Simulation summary

r2SCAN+D4 predicts that MgSr2TeO6 (P4/mmm) (at 6 GPa) has a volume of 12.2 Å³ per atom. r2SCAN+rVV10 predicts that monoclinic AlB4N3As2 (Cm) has a calculated smallest direct gap of 1.734 eV. DFT-PBE gives orthorhombic HfPbS3 (Pnma) a longest distance from S to its first shell of neighbours of 2.731 Å. WC predicts that B20 CoGe (P2_13) has a volume of 12.1 Å³ per atom. rev-vdW-DF2 gives tetragonal Al5Ni2Rh5Ti2 (P4mm) a density of states within about 0.4 eV of the Fermi level of 0.588 states/eV per atom. DFT (LDA) gives trigonal Sn6CuAg5 (P-3m1) a volume of 20.9 Å³ per atom. DFT-r2SCAN predicts that tetragonal ordered Hf0.25Zr0.5Ti0.25O2 (I-42m) (-2% biaxial strain in the (110) plane) has an energy relative to the unstrained cell of 4.473 meV/atom and a mean in-plane stress, positive in tension of -3.705 GPa. DFT-PBEsol predicts that monoclinic ordered Ga0.125Al0.875N (Cm) has a lattice constant a of 20.77 Å, a lattice constant b of 3.122 Å, a lattice constant c of 5.405 Å, a density of 3.638 g/cm³, a mean distance to the nearest neighbour of 1.894 Å and a β of the conventional cell of 105.1 °. DFT-PBE gives monoclinic ordered CuGaS1.5Se0.5 (C2) (remark: doubtful: it includes the strain energy of another functional's geometry) an energy of formation of -0.55 eV per atom. DFT-PBEsol predicts that rutile SnO2 (P42/mnm) (started as Pnnm) has a volume of 12.2 Å³ per atom. Experimentally, it has a volume of 11.91 Å³/atom (diffraction). vdW-DF2 predicts that tetragonal ordered Sn0.5Ge0.5Te (P4/mmm) (+2% biaxial strain in the (001) plane) has a volume of 36.2 Å³ per atom. DFT-PBE predicts that AuCu2Ti (F-43m) has a density of 10.47 g/cm³, a mean distance to the nearest neighbour of 2.676 Å, a lattice constant a of 6.179 Å and a mean distance from the Au site to its 8 nearest neighbours of 2.676 Å. DFT-r2SCAN predicts that monoclinic FeMnK2F6 (P2_1/m) has a net moment of 0.00 μB per atom. MACE-MPA-0 (machine-learned potential) gives cubic CTiO4 (F-43m) a bulk modulus of 131 GPa. DFT-PBEsol gives tetragonal Al2Ga (I4/mmm) (at 5 GPa) a lowest optical phonon at the zone centre (negative if imaginary) of 106.3 cm⁻¹. DFT-PBEsol gives PbTiO2Te (P4/mmm) a volume of 18.1 Å³ per atom.